According to rev-vdW-DF2, BaGeF in R-3m has a density of states N(E) averaged over approximately EF ± 0.2 eV of 0.108 states/eV per atom.
Measurements on Co3PdN (Pm-3m) find an ordered moment of 1.2 μB (film, for Co, magnetometry). According to BEEF-vdW, Co3PdN in Pm-3m has a density of states N(E) averaged over approximately EF ± 0.2 eV of 1.058 states/eV per atom, a spin polarisation in the vicinity of the Fermi level of -73.47 % and a maximum site-projected spin moment of 1.644 μB.
According to LDA (VWN), Ti2Cr in Cmcm has a density of states N(E) averaged over approximately EF ± 0.2 eV of 1.423 states/eV per atom.
At the HSE06 level, SnHg3Se2Te2 in Fmm2 shows a density of states N(E) averaged over approximately EF ± 0.2 eV of 0.259 states/eV per atom.
According to r²SCAN, MgAg5 in P-62m has a density of states N(E) averaged over approximately EF ± 0.2 eV of 0.271 states/eV per atom, a direction-averaged Drude plasma frequency of 8.164 eV, an intraband plasma frequency ωp (E ∥ ab) of 8.029 eV, a c-axis unscreened plasma energy of 8.426 eV, a direction-averaged ρλ of 9.793 10⁻¹⁶ Ω m² and a resistivity–mean free path product in the basal plane of 9.862 10⁻¹⁶ Ω m².
According to r2SCAN+D3(BJ), HfTiSe2Te2 in Pm (+1.5% biaxial strain in the (100) plane, other dimensions held) has a density of states N(E) averaged over approximately EF ± 0.2 eV of 0.281 states/eV per atom, a strain-induced change in total energy of 4.280 meV atom⁻¹ and an average in-plane stress (σxx + σyy)/2 (tensile > 0) of 1.726 GPa.
According to PBEsol, Ag2CuSiTe4 in I-42m (uniaxially strained by +3% along [001], zero transverse strain) has a density of states N(E) averaged over approximately EF ± 0.2 eV of 0.463 states/eV per atom, a strain-induced change in total energy of 5.841 meV atom⁻¹ and a stress along the uniaxial loading direction (positive for tension) of 2.216 GPa.
At the LDA level, Al2B2P3As in P3m1 ([0001], [11-20] shear strain component = +4.5%) shows a density of states N(E) averaged over approximately EF ± 0.2 eV of 0.078 states/eV per atom, a strain-induced change in total energy of 4.347 meV atom⁻¹ and a tangential stress of 1.931 GPa.
At the r²SCAN level, ZrCuIn in P63mc (at the lattice parameters of ZrAuIn) shows a density of states N(E) averaged over approximately EF ± 0.2 eV of 0.285 states/eV per atom.
According to HSE06, Zr4CdSiC2 in P-6m2 has a density of states N(E) averaged over approximately EF ± 0.2 eV of 0.299 states/eV per atom.
At the r²SCAN level, V4GaPb in P4/mmm shows a density of states N(E) averaged over approximately EF ± 0.2 eV of 0.592 states/eV per atom.
At the PBEsol level, Ca2AgZn2 in Immm shows a density of states N(E) averaged over approximately EF ± 0.2 eV of 0.586 states/eV per atom, a shear modulus (VRH average) of 22.14 GPa, an E_VRH of 57.54 GPa, a direction-averaged Drude plasma frequency of 5.084 eV, a direction-averaged ρλ of 12.51 10⁻¹⁶ Ω m² and a Hill-averaged Poisson ratio of 0.300.
At the SOGGA level, NbPtGe in P63mc (at the lattice parameters of ZrPtGe) shows a density of states N(E) averaged over approximately EF ± 0.2 eV of 1.039 states/eV per atom.
At the SCAN level, MgLaCu2Ge2 in P-3m1 (at the lattice parameters of MgLaPd2Ge2) shows a density of states N(E) averaged over approximately EF ± 0.2 eV of 0.379 states/eV per atom.
At the r²SCAN level, Pt4Cu3 in R3 shows a density of states N(E) averaged over approximately EF ± 0.2 eV of 0.754 states/eV per atom.
According to HISS, B2 NiMn in Pm-3m has a density of states N(E) averaged over approximately EF ± 0.2 eV of 0.119 states/eV per atom, a spin polarisation in the vicinity of the Fermi level of 100 % and a maximum site-projected spin moment of 4.140 μB.
At the rSCAN level, MoPtAl2 in P4/mmm (ε_biax = -2% in the (001) plane) shows a density of states N(E) averaged over approximately EF ± 0.2 eV of 0.720 states/eV per atom, a mean Fermi velocity ⟨vF⟩ of 2.978 10⁵ m/s, a strain-induced change in total energy of 3.044 meV atom⁻¹ and an average in-plane stress (σxx + σyy)/2 (tensile > 0) of -1.779 GPa.
At the HSE06 level, Nb7Cr in Cmmm shows a density of states N(E) averaged over approximately EF ± 0.2 eV of 1.088 states/eV per atom.
According to r²SCAN, TaZr2 in P6/mmm has a density of states N(E) averaged over approximately EF ± 0.2 eV of 1.178 states/eV per atom and a mean Fermi velocity ⟨vF⟩ of 3.454 10⁵ m/s.
At the LDA+SOC level, trigonal BaSi2 in P-3m1 (uniaxially strained by -2.4% along [11-20], zero transverse strain) shows a density of states N(E) averaged over approximately EF ± 0.2 eV of 0.328 states/eV per atom and a mean Fermi velocity ⟨vF⟩ of 5.869 10⁵ m/s.
According to r²SCAN, Mn3Mo in Immm (remark: doubtful) has a density of states N(E) averaged over approximately EF ± 0.2 eV of 0.638 states/eV per atom, a mean Fermi velocity ⟨vF⟩ of 3.179 10⁵ m/s, a spin polarisation in the vicinity of the Fermi level of -26.71 % and a maximum site-projected spin moment of 3.376 μB.
According to LAK, Hf2RhAu3 in P4mm (+1% uniaxial strain parallel to [110]) has a density of states N(E) averaged over approximately EF ± 0.2 eV of 0.405 states/eV per atom.
At the HSE06 level, Y4RuNi3 in P4/mmm shows a density of states N(E) averaged over approximately EF ± 0.2 eV of 0.474 states/eV per atom.
According to r2SCAN+rVV10, MgHfIrZn in F-43m has a density of states N(E) averaged over approximately EF ± 0.2 eV of 0.508 states/eV per atom and a mean Fermi velocity ⟨vF⟩ of 5.227 10⁵ m/s.
According to PBEsol, LaNiCu2 in R-3m has a density of states N(E) averaged over approximately EF ± 0.2 eV of 0.845 states/eV per atom, a mean Fermi velocity ⟨vF⟩ of 2.942 10⁵ m/s, a shear modulus (VRH average) of 21.14 GPa, an E_VRH of 58.96 GPa, a single-crystal elastic constant C11 of 168.0 GPa and a single-crystal elastic constant C12 of 77.68 GPa.
According to HSE06, Sc3Ru2Cu in Cmmm has a density of states N(E) averaged over approximately EF ± 0.2 eV of 0.310 states/eV per atom.
According to r²SCAN, VRu2Hg in Fm-3m (at 10 GPa) has a density of states N(E) averaged over approximately EF ± 0.2 eV of 1.078 states/eV per atom and a mean Fermi velocity ⟨vF⟩ of 2.706 10⁵ m/s.
According to optB88-vdW, PdGe in P4/nmm has a density of states N(E) averaged over approximately EF ± 0.2 eV of 0.231 states/eV per atom and a mean Fermi velocity ⟨vF⟩ of 7.561 10⁵ m/s.
When unstrained Ag (Fm-3m) is measured, the plasma energy is 9.2 eV (Drude fit with constant interband permittivity) and the plasma energy is 9 eV (approximate, Drude plasma energy). At the optB86b-vdW level, Ag in Fm-3m (+1.5% biaxial strain in the (111) plane) shows a density of states N(E) averaged over approximately EF ± 0.2 eV of 0.270 states/eV per atom, a mean Fermi velocity ⟨vF⟩ of 14.08 10⁵ m/s, a direction-averaged Drude plasma frequency of 9.087 eV, an intraband plasma frequency ωp (E ∥ ab) of 9.054 eV, a c-axis unscreened plasma energy of 9.152 eV and a direction-averaged ρλ of 8.545 10⁻¹⁶ Ω m².
At the PBEsol+U level, CaLaCeZn in I4/mmm shows a density of states N(E) averaged over approximately EF ± 0.2 eV of 3.181 states/eV per atom, a spin polarisation in the vicinity of the Fermi level of 58.52 % and a maximum site-projected spin moment of 0.792 μB.
At the PBEsol level, Ga3NPAs in P3m1 (at 15 GPa) shows a density of states N(E) averaged over approximately EF ± 0.2 eV of 0.082 states/eV per atom, a direction-averaged Drude plasma frequency of 1.797 eV, an intraband plasma frequency ωp (E ∥ ab) of 1.977 eV, a direction-averaged ρλ of 79.23 10⁻¹⁶ Ω m² and a resistivity–mean free path product in the basal plane of 66.59 10⁻¹⁶ Ω m².
According to rev-vdW-DF2, CaCu2P in I-4m2 has a density of states N(E) averaged over approximately EF ± 0.2 eV of 0.501 states/eV per atom and a mean Fermi velocity ⟨vF⟩ of 3.840 10⁵ m/s.